Calculated properties

crystal, space group, case, experiment, functional, remark, result
NbTiO4, #65, "(100) slab, slab thickness = 6.6 Å", -, PBEsol, -, specific surface energy 0.64 J m-2
In5GaTe2Se4, P3m1, "neutral Se-on-Te antisite (site 2 of 2), 36-atom cell, from the pure elements", -, PBE+D3(BJ), -, formation enthalpy -0.56 eV
NiMgF4, #65, "(100) slab, slab thickness = 13.2 Å", -, PBEsol, -, conduction band minimum below the vacuum level 6.83 eV
BiSbSe2Te, C2/m, "sheet, 2 layers", -, PBEsol+D3, -, E_vac − E_VBM 5.13 eV
Cu2ZnSnS4, I-4, "Sb substituting for Sn, 1 in 4", -, SevenNet-0 (machine-learned potential), -, energy of substitution 0.89 eV
GaSb, -, "thin (110)-oriented layer, ca. 9 Å thick, outermost antimony exchanged for bismuth", -, PBEsol+D3, -, conduction band minimum below the vacuum level 3.58 eV
hcp Tb, P63/mmc, "(0001) surface, 5.6 Å film", Tb (P63/mmc): work function = 3.05 eV, PBEsol, -, vacuum work function 3.42 eV
PbSiGe2, #160, "(11-20) slab, slab thickness = 6.3 Å", -, PET-MAD-S 1.6 (machine-learned potential), -, specific surface energy 0.75 J m-2
Pt3Li2B, #212, "(001) slab, slab thickness = 8.4 Å", -, BLYP, -, density of electronic states g(E) within roughly 0.2 eV on either side of the Fermi level 0.333 states/eV per atom
GeO2, Pa-3, "(001) surface, 7.1 Å film", -, PBE, -, conduction band minimum below the vacuum level 6.37 eV
fcc Ni, -, "(001) slab, slab thickness = 5.3 Å", -, PBE, -, density of electronic states g(E) within roughly 0.2 eV on either side of the Fermi level 1.674 states/eV per atom; spin polarization around the Fermi energy -78.26 %; maximum local spin moment 0.745 Bohr magnetons
Ga5AlSe5S, -, 2D sheet, -, PW91, doubtful: it includes the strain energy of another functional's geometry, E_mix (reference: Al6Se5S and Ga6Se5S sheets of the same type) -7.641 meV per atom
GeBiInTe4, R3m, "sheet, 1 layer", -, rVV10, -, nearest-neighbor distance averaged over all atoms 3.024 Å; thickness d from the bottommost to the topmost atom 10.90 Å; a-axis length 4.362 Å
TlLuAsCl, #160, "2D sheet, 2-layer", -, PBEsol+D3(BJ), doubtful, conduction band minimum below the vacuum level 4.12 eV
Co, -, "thin (111)-oriented layer, slab thickness of about 8 Å", -, PBE, -, vacuum work function 4.97 eV
MgSiN2, #166, "(11-20) slab, slab thickness = 5.7 Å", -, r2SCAN, -, nearest-neighbor distance averaged over all atoms 1.831 Å; slab thickness d between the centres of the outermost atoms 4.865 Å; smallest interatomic separation 1.722 Å
ZnCaF4, #88, -, -, PET-MAD-S 1.6 (machine-learned potential), -, ΔHf -3.43 eV atom⁻¹
TiCu2LiNaSe4, #111, -, -, PBEsol, doubtful, orientationally averaged effective hole mass (harmonic average) 0.640 m₀
ZnMnO2, #1, "neutral zinc vacancy (site 1 of 2), 32-atom supercell", -, PBE, "doubtful: the moment doesn't fit the electron count, so bands are partly filled on this k-mesh", net magnetic moment of the simulation cell (spin only) 1.879 Bohr magnetons; maximum local spin moment 3.792 Bohr magnetons
Sc3InN4, Cmmm, "C substituting for N (next to 1 In and 5 Sc), 6.25% C", -, vdW-DF-cx, doubtful, net magnetic moment of the simulation cell (spin only) 0.271 Bohr magnetons; maximum local spin moment 0.069 Bohr magnetons
3R-NbS2, R3m, "sheet, 2 layers", -, PBE+D3(BJ), -, nearest-neighbor distance averaged over all atoms 2.467 Å; thickness d from the bottommost to the topmost atom 9.071 Å; average interlayer distance d 5.934 Å
Ga2Pt, #139, "germanium-for-gallium substitution, doped at 1 in 16, biaxially strained by -0.8% in the (001) plane", -, PBE, -, density of electronic states g(E) within roughly 0.4 eV on either side of the Fermi level 0.404 states/eV per atom
CrB, #63, -, "a = 2.96, b = 7.81, c = 2.94 Å (diffraction, on the paper's own axes)", r2SCAN, -, a-axis length 2.904 Å; b lattice parameter 7.794 Å; lattice parameter c 2.901 Å
SnPb, #51, "(100) slab, slab thickness = 9.5 Å", -, PBE+SOC, -, vacuum work function 4.03 eV